Computed values

Gd₂Ni₂AlC (Immm, no. 71) by r²SCAN -> ΔEf -0.5 eV per atom
Cu₂GeI₄ (P2/m, no. 10) by optB86b-vdW -> density ρ 5.49 g cm⁻³, energy relative to competing phases 24 meV/atom
AgTi₂TaS₆ (P3m1, no. 156) by HSE06 -> calculated bandgap energy 0.0 eV
Cs₃Bi₂Cl₉ (cesium nonachlorodibismuthate) (P3̄m1, no. 164) by HSE06 -> calculated bandgap energy 3.8 eV; vs measured: Cs3Bi2Cl9 (Pnma): optical gap = 3.02 eV (UV-vis absorption)
ZrNiP (Pnma, no. 62) by r²SCAN -> density ρ 7.11 g cm⁻³, energy relative to competing phases 64 meV/atom, cohesive energy Ec 5.77 eV per atom, total DOS at the Fermi energy 0.45 per eV per atom
InCrO4Cl (C2/m) by G0W0 from r²SCAN -> calculated Eg (G0W0) 4.42 eV
SnSe grown at 370 °C (anion share 1) with Na at a doping level of 10^18.83 cm⁻³ by r²SCAN (remark: an upper limit) -> log10 of the compensating charge concentration in cm⁻³ 12
TiN on nitride planes Al·Al·Al·Al·Al·Al·Al·Al·Al·Al·Ga on GaN at −2.2% strain, In in channel plane 4 by PBE (remark: planes in order from the GaN) -> sheet carrier concentration 25.3 10¹²/cm², mean energy barrier height 1.88 eV, minimum nitride-plane buckling Δz_min 0.61 Å, 2D electron gas depth 8.11 Å, sub-band separation 1.17 eV
CaAcGe3 (Cmcm), (010) surface by r²SCAN -> workfunction 2.3 eV
Pt2Ga (Fm-3m), (210) surface, another cut by PBE -> surface formation energy 1.5 J m⁻²
MgAu₂S₂ (P4₁2₁2, no. 92) by r²SCAN -> calculated bandgap energy 2.3 eV
LiTlO2 (I41/amd) by r²SCAN (remark: no self-trapped carrier was found) -> EST (hole) 0.00 eV
GaAs with 40% GaP, doped with 10^18.27 cm⁻³ Mg, grown at 1000 °C with anion share 0.65 and 10^−1 bar of hydrogen, annealed at 475 °C by r²SCAN -> log10 of the hole concentration in cm⁻³ 18.20, log10 of the compensating charge concentration in cm⁻³ 14.21, supersaturation in energy terms -0.595 eV
Cu8Sn2S9 (P1) by r²SCAN -> ΔEf -0.4 eV per atom
SrRhGa (P4/nmm) by r²SCAN+rVV10 -> B 46 GPa, shear elastic modulus 31 GPa, Young's modulus E 76 GPa
Ni₂RuZnGa₂ (Cmmm, no. 65) by r²SCAN -> density ρ 9.41 g cm⁻³, cohesive energy Ec 4.12 eV per atom, total DOS at the Fermi energy 0.29 per eV per atom